Calculated properties

## zirconium rhodium antimonide (ZrRhSb) [Pnma, no. 62], (210)-oriented surface
r²SCAN results
γ_surf: 1.38 J/m^2

## GeS₂ [I2₁3, no. 199]
r2SCAN+rVV10 results
volume: 29.7 Å3/atom
experiment: GeS2 (I-42d): volume 22.88 Å³/atom (diffraction)

## ordered Na₀.₅Li₀.₅La₃Co₂ZnB₂ [P4mm, no. 99]
r2SCAN+rVV10 results
remark: the magnetic order is undecided
largest local moment: 0.13 Bohr magnetons
saturation magnetic polarisation J_s: 0.01 T
absolute spin polarisation at the Fermi level: 10 %

## barium strontium zinc oxide (Ba₂₃Sr₆ZnO₃₀) [P1, no. 1], compare: mixture
RPBE results
DFT-RPBE band gap energy E_g: 2.63 eV

## silver copper tin telluride (AgCuSn₅Te₇) [P1, no. 1]
r²SCAN results
magnetic moment: 0.00 μB per atom

## MoYCa₂O₅N [Cmc2₁, no. 36]
an optimally tuned hybrid (PBE-based, with a spin-orbit correction) results
calculated difference between the minimum direct gap and the fundamental gap with the optimally tuned hybrid functional: 0.13 eV

## Ge₂SO₁₂Se₃ (0001) [R3̄, no. 148]
r2SCAN+rVV10 results
γ_surf: 0.95 J/m^2

## rhenium gold aluminum silicide (Re₂Au₇Al₂Si₂) [I4/mmm, no. 139]
r²SCAN results
volume: 15.7 Å3/atom

## Ti2Co3Si [P63/mmc], (21-30) surface
r²SCAN results
work function Φ: 4.14 eV

## Sc-Ag-Hg compound ScAg₃Hg₂ [P2₁/m, no. 11], (010)-oriented surface
r²SCAN results
γ_surf: 0.86 J/m^2

## Na6O(SO4)2 [Fm-3m], (111) surface
r2SCAN+rVV10 results
ionization potential (IP): 5.06 eV

## cobalt aluminum silicide (CoAlSi) [Pnma, no. 62]
r²SCAN results
ρ: 4.65 g/cm^3
signed distance to the hull of all other phases (positive above): 119 meV/atom
cohesive energy: 4.64 eV/atom
N(E_F): 0.61 per eV per atom

## CdCuLiSiSe₂S₂ [C2, no. 5]
r2SCAN+rVV10 results
ρ: 4.22 g/cm^3
signed distance to the hull of all other phases (positive above): 17 meV/atom
cohesive energy: 3.72 eV/atom

## cobalt nickel germanide (CoNiGe) [P6₃/mmc, no. 194]
r²SCAN results
ρ: 9.15 g/cm^3
signed distance to the hull of all other phases (positive above): 109 meV/atom
cohesive energy: 4.49 eV/atom
N(E_F): 0.60 per eV per atom

## K₂GeSe₃ [P2₁/c, no. 14]
r2SCAN+rVV10 results
formation energy per atom: -1.00 eV/atom

## Ni-Cu-Au-In compound NiCuAu₆In [P1, no. 1]
r²SCAN results
shear modulus: 21 GPa
Young's modulus of elasticity: 61 GPa